Sc2RhPd (P4/mmm) | v2-sregTM | computed Eg 0.0 eV
YNi4ZnSn2 (R-3m, no. 166), (11-20)-oriented surface, 10.5 Å thick film | DFT (PBEsol) | surface energy per unit area 1.4 J/m²
AgAuTe (C2/m, no. 12) | r2SCAN meta-GGA (remark: doubtful: it relaxed to a cell whose proportions differ from the given one's by over 8%; without LO-TO splitting) | top zone-centre optical mode 185 1/cm
MgAg2GeTe4 (I-42m, no. 121), neutral antisite Mg on the Ge sublattice (Mg_Ge), supercell size: 32 atoms | DFT (PBEsol) (remark: doubtful) | net spin magnetisation per cell 0.154 μ_B | maximum atom-resolved spin moment 0.009 μ_B
VCr (Cmmm, no. 65), (010)-oriented surface, 8.3 Å thick film | DFT-LDA | WF 4.7 eV
wolframite NiWO4, (010)-oriented surface, 5.6 Å thick film | MACE-MPA-0 (machine-learned potential) (remark: not the ground state) | surface energy per unit area 1.0 J/m²
ordered Sn1.5Si1.5N4 (Cc, no. 9) | MACE-MPA-0 (machine-learned potential) | incompressibility 139 GPa
CuSiO3 (P21/m) | MVS (remark: not the ground state) | computed largest spacing between adjacent energy levels near the Fermi level 2.092 eV | computed HOMO-LUMO gap 1.094 eV [expt.: CuSiO3 (dehydrated dioptase, R-3): band gap = 3.52 eV (powder, 300 K, UV-VIS reflectance)]
La2Ni4InGa3 (P-4m2, no. 115), neutral native La interstitial (La_i), supercell size: 30 atoms | r2SCAN meta-GGA | DOS near EF (about ±0.4 eV) 0.584 states/eV per atom
Ru3Co3Ni2Al4 (P2/m, no. 10) | HSE06 hybrid DFT | computed Eg 0.0 eV
Ta2Ge (I4/mcm, no. 140), (101)-oriented surface, 8.0 Å thick film | r2SCAN meta-GGA | WF 4.0 eV
MgPt4PdSb (P4/mmm, no. 123), neutral Mg vacancy (V_Mg), supercell size: 28 atoms | r2SCAN meta-GGA | DOS near EF (about ±0.4 eV) 0.505 states/eV per atom
ZrTaN3 (Pnma) | EV93 (remark: doubtful: the gap is so narrow that the bands may be crossed or inverted) | computed Eg 0.1 eV
RhAu3Cu4 (C2/m, no. 12), (100)-oriented surface, 10.0 Å thick film | HSE06 hybrid DFT | WF 4.8 eV
In3AsS3 (Cm, no. 8), (010)-oriented surface, 8.1 Å thick film | rMS-RPBEl | electron affinity 4.1 eV
ordered Sn0.5Si0.5O2 (Pmmm, no. 47) | LDA+U | volume 10 Å³ per atom
Y5CuGa4 (P4/mmm, no. 123), (110)-oriented surface, 7.4 Å thick film | HSE06 hybrid DFT | WF 3.6 eV
HfZr2MoC4 (R3m, no. 160), neutral antisite Zr on the Hf sublattice (Zr_Hf), 32-atom simulation cell, with respect to the elemental phases | optB86b-vdW (remark: doubtful: it includes the strain energy of another functional's geometry) | energy of formation 0.1 eV
Mn4Al4SiGe3 (I4mm, no. 107) | r2SCAN meta-GGA (remark: doubtful: it includes the strain energy of another functional's geometry) | formation energy -0.2 eV atom⁻¹
In6AlSb7 (Imm2, no. 44), neutral In vacancy (V_In) (site 2 of 3), supercell size: 28 atoms | DFT-LDA | computed HOMO-LUMO gap 0.000 eV
Mo2WPt6Cu3 (Cmmm, no. 65) | r2SCAN+rVV10 | volume 14 Å³ per atom
Zn2Mo3O8 (P63mc, no. 186) | DFT-LDA (remark: doubtful: it includes the strain energy of another functional's geometry) | formation energy -2.2 eV atom⁻¹
ScZr2Co (Pnma, no. 62), (100)-oriented surface, 15.4 Å thick film | r2SCAN meta-GGA | surface energy per unit area 1.9 J/m²
Mg11YCu (C2/m, no. 12), Li incorporated on the Mg sublattice (Li_Mg) (next to 1 Cu, 9 Mg and 2 Y), Li doping level: 4.55% | r2SCAN meta-GGA | DOS near EF (about ±0.4 eV) 0.423 states/eV per atom
UMn4P2 (P42/mnm, no. 136), (100)-oriented surface, 7.0 Å thick film | DFT (PBEsol) (remark: doubtful) | surface energy per unit area 2.6 J/m²
ZrTiAg, (100)-oriented slab, thickness ≈ 9 Å, Cu substituted for the outermost Ag | DFT (PBEsol) | mean distance to the closest neighbouring atom 2.726 Å | thickness between the outermost atoms 7.442 Å | nearest-neighbor distance between a substituted site and the rest of the film 2.563 Å
RbBi2 (Fd-3m), neutral Rb vacancy, 24-atom cell, Bi-rich | r2SCAN meta-GGA (remark: doubtful: it includes the strain energy of another functional's geometry) | energy of formation 0.8 eV
ordered CdS0.6Te0.4 (Cm, no. 8), N incorporated on the S sublattice (N_S) (site 3 of 3), 1 out of 9 | DFT (PBEsol) | substitution energy 3.3 eV
ZnSiSb2 (I-42d) | r2SCAN meta-GGA | harmonic mean of the directional hole effective masses 0.124 m_e
MnCuGa (P63/mmc) | DFT (PBEsol) | volume 13 Å³ per atom
SiGeO4 (Cmmm), neutral Ge vacancy, 24-atom cell | DFT (PBEsol) (remark: doubtful: the moment doesn't fit the electron count, so bands are partly filled on this k-mesh) | computed largest spacing between adjacent energy levels near the Fermi level 3.177 eV | computed HOMO-LUMO gap 0.000 eV
HfSn3S2Se6 (P2/m, no. 10), P incorporated on the S sublattice (P_S), 1 out of 4 | vdW-DF2 (remark: doubtful: it includes the strain energy of another functional's geometry) | substitution energy 1.8 eV